DFT results

Within PBEsol, trigonal Hf2N2S (P-3m1, No. 164) (under 12 GPa pressure) is found to have an a-axis length of 3.495 Å, a cell parameter along the c axis of 6.185 Å, a D_calc of 10.59 g/cc, a ⟨dNN⟩ of 2.194 Å, a minimum first-shell distance around S of 2.708 Å and a maximum first-shell bond length around sulfur of 3.022 Å.
Within PBEsol, Ta2Mo3 (R-3m) is found to have an a-axis length of 4.488 Å, a cell parameter along the c axis of 13.89 Å, a D_calc of 13.35 g/cc and a ⟨dNN⟩ of 2.724 Å.
In experiments on AlN (2H, P63mc) at ambient pressure, a = 3.11, c = 4.98 Å. In experiments on AlN (P63mc) at ambient pressure, the density is 3.2 g/cm³ (theoretical density). wurtzite AlN (P6_3mc, No. 186) (under 1.5 GPa pressure) was studied in PBEsol, where its a-axis length equals 3.108 Å, its cell parameter along the c axis equals 4.975 Å, its D_calc equals 3.271 g/cc, its ⟨dNN⟩ equals 1.888 Å, its minimum first-shell distance around Al equals 1.888 Å and its maximum first-shell bond length around aluminum equals 1.900 Å.
Experimentally, La2O2S (P-3m1) has a = 4.051, c = 6.943 Å (hexagonal) and a density of 5.77 g/cm³. Within PBEsol, hexagonal La2O2S is found to have an a-axis length of 4.020 Å, a cell parameter along the c axis of 6.876 Å, a D_calc of 5.898 g/cc, a ⟨dNN⟩ of 2.523 Å, a minimum first-shell distance around La of 2.401 Å and a maximum first-shell bond length around lanthanum of 2.406 Å.
Experiment gives LiZnP (F-43m) at ambient pressure a = 5.779 Å (experimental value quoted from Pearson's Handbook). Nowotny–Juza LiZnP (under 4 GPa pressure) was studied in PBEsol, where its a-axis length equals 5.579 Å, its D_calc equals 3.952 g/cc, its ⟨dNN⟩ equals 2.416 Å, its minimum first-shell distance around Zn equals 2.416 Å, its maximum first-shell bond length around zinc equals 2.416 Å and its volumetric change equals -4.946 %.
In experiments on NiAs (P63/mmc), a = 3.61, c = 5.03 Å (NiAs type, composition may deviate from nominal) and the density is 7.78 g/cm³. nickeline (NiAs) (P63/mmc) was studied in PBEsol, where its a-axis length equals 3.600 Å, its cell parameter along the c axis equals 4.940 Å, its D_calc equals 8.003 g/cc and its ⟨dNN⟩ equals 2.418 Å.
When KYS2 (R-3m) is measured, a = 4.022 Å (X-ray diffraction). Within PBEsol, rhombohedral KYS2 (R-3m, No. 166) is found to have an a-axis length of 3.991 Å, a cell parameter along the c axis of 21.71 Å, a D_calc of 3.196 g/cc and a ⟨dNN⟩ of 2.839 Å.
Within PBEsol, tetragonal TiHfCN (P4/mmm, No. 123) is found to have an a-axis length of 3.109 Å, a cell parameter along the c axis of 4.447 Å, a D_calc of 9.749 g/cc and a ⟨dNN⟩ of 2.198 Å.